Computed values

HSE06 gives I₈Na₆Sr (Fm-3m, cubic) a theoretical band gap Eg of 4.78 eV.

HSE06 gives HgK₂O₈S₂ (R-3m, rhombohedral) a theoretical band gap Eg of 3.31 eV.

HSE06 gives CdHgI₂ (R3m, rhombohedral) a theoretical band gap Eg of 2.49 eV.

r2SCAN gives MgS₅Sr₂U (Cmc2₁, orthorhombic) a theoretical band gap Eg of 0.43 eV.

HSE06 predicts that CrO₆SbSr₂ (P2₁/c, monoclinic) has a theoretical band gap Eg of 3.42 eV.

GW (G0W0@r2SCAN) gives Ba4AgAuO6 (Cmcm) a theoretical band gap Eg of 3.31 eV.

r2SCAN+rVV10 predicts that NpS₃ (P2₁/m, monoclinic) has a theoretical band gap Eg of 0.00 eV.

HSE06 predicts that Ba₂InS₅Te (Cmc2₁, orthorhombic) has a theoretical band gap Eg of 0.00 eV.

r2SCAN+rVV10 gives CuKPuSSe₂ (P2₁/m, monoclinic) a theoretical band gap Eg of 0.00 eV.

HSE06 predicts that FrI₅K₄ (Immm, orthorhombic) has a theoretical band gap Eg of 4.80 eV.

HSE06 gives Ca₂NpO₆Rb (R3, rhombohedral) a theoretical band gap Eg of 3.30 eV.

HSE06 predicts that PuTe₆Tl₃Y₂ (C2/m, monoclinic) has a theoretical band gap Eg of 1.19 eV.

HSE06 predicts that Mg3ScS4 (I4/mmm) has a theoretical band gap Eg of 0.00 eV.

HSE06 predicts that Cs₂F₄O₂Re (C2/m, monoclinic) has a theoretical band gap Eg of 3.33 eV.

HSE06 predicts that PtSSb (P2₁3, cubic) has a theoretical band gap Eg of 0.00 eV. Experimentally, it has a band gap of 0 eV (a metal, no gap).

HSE06 gives CuCoOS (P21/m) a theoretical band gap Eg of 0.16 eV.

HSE06 gives Cs2GeI4 (I4/mmm) a theoretical band gap Eg of 1.35 eV.

r2SCAN predicts that Re₄Si₂Y (P4₂/mnm, tetragonal) has a theoretical band gap Eg of 0.00 eV.

r2SCAN predicts that Au2Al2Se3S (C2) has a theoretical band gap Eg of 2.28 eV.

r2SCAN predicts that Ga₅In₄Zn (C2, monoclinic) has a theoretical band gap Eg of 0.00 eV.

HSE06 gives Au₂InLaSi (P4/nmm, tetragonal) a theoretical band gap Eg of 0.00 eV.

HSE06 predicts that MgFeAlO4 (P4122) has a theoretical band gap Eg of 3.44 eV.

r2SCAN gives MnSe (Amm2, orthorhombic) a theoretical band gap Eg of 1.34 eV. Experimentally, MnSe (NaCl type, Fm-3m) has a band gap of 2.5 eV.

HSE06 gives CoO₈S₂ (P1, triclinic) a theoretical band gap Eg of 1.13 eV.

HSE06 gives BiLaO₃ (Pnma, orthorhombic) a theoretical band gap Eg of 3.86 eV.

HSE06 predicts that La2NiAs2 (P63/mmc) has a theoretical band gap Eg of 0.00 eV.

r2SCAN gives VRh6Zn (P4/mmm) a theoretical band gap Eg of 0.00 eV.

HSE06 predicts that LuMoO₆Ra₂ (Immm, orthorhombic) has a theoretical band gap Eg of 1.06 eV.

HSE06 predicts that Rb3Nd2AcS6 (C2/m) (remark: 4f levels left out) has a theoretical band gap Eg of 3.34 eV.

r2SCAN gives Ga₅P₃STe₂ (Pmm2, orthorhombic) a theoretical band gap Eg of 1.17 eV.

r2SCAN+rVV10 predicts that Ba₂CuIrN (P4/mmm, tetragonal) has a theoretical band gap Eg of 0.00 eV.

GW (G0W0@r2SCAN) gives MnSiN2 (Pna21) a theoretical band gap Eg of 3.81 eV. Experimentally, it has a band gap of 3.5 eV (powder, diffuse reflectance).